crystal, symmetry, system, theory, remark, result, lab value
SnS2O8, C2/m, at 3 GPa, DFT-LDA, doubtful, hole mass (harmonic mean over directions) 4.767 m_e, -
rock-salt NaF, Fm-3m, +1.6% biaxial strain in the (001) plane, PBEsol+D3(BJ), -, volume 12.2 Å³ per atom, "unstrained NaF (Fm-3m): volume 12.49 Å³/atom (341 K, diffraction)"
Sr2Ti2Sb2OF2, I4/mmm, -, PBEsol+U, -, density of states within about 0.2 eV of the Fermi level 0.382 states/eV per atom, -
TiCl2, Fmm2, under biaxial strain of +0.5% in the (010) plane, OFR2, doubtful, hole mass (harmonic mean over directions) 0.888 m_e, -
GaYN2, P3m1, at 3 GPa, HSE06 hybrid DFT, -, calculated smallest direct gap 2.397 eV, -
Al2GaIn3Sb5P, Cm, -, PET-MAD-S 1.6 (machine-learned potential), -, bulk modulus 49 GPa, -
Hg3ZnMg2Sr2Si4, Pm, -, PET-OMAD-S (machine-learned potential), -, energy relative to the Cm order with 39% unlike pairs -0.531 meV/atom, -
MgYCu2, P63/mmc, -, r2SCAN meta-GGA, -, volume 18.5 Å³ per atom, -
In4CrMgSe8, R3m, -, HSE12s, -, net moment 0.27 μB per atom, -
Ge4H6Cl10Si4, P-1, -, r²SCAN+D3(BJ), doubtful, hole mass (harmonic mean over directions) 1.835 m_e, -
Ti2FeCo2, Immm, "+2% uniaxial strain along [001], other dimensions held", EAM (force field), -, "energy relative to the unstrained cell 3.848 meV/atom; uniaxial stress, positive in tension 4.287 GPa", -
AlRu7, I4/mmm, -, HSE06 hybrid DFT, -, calculated band gap 0.00 eV, -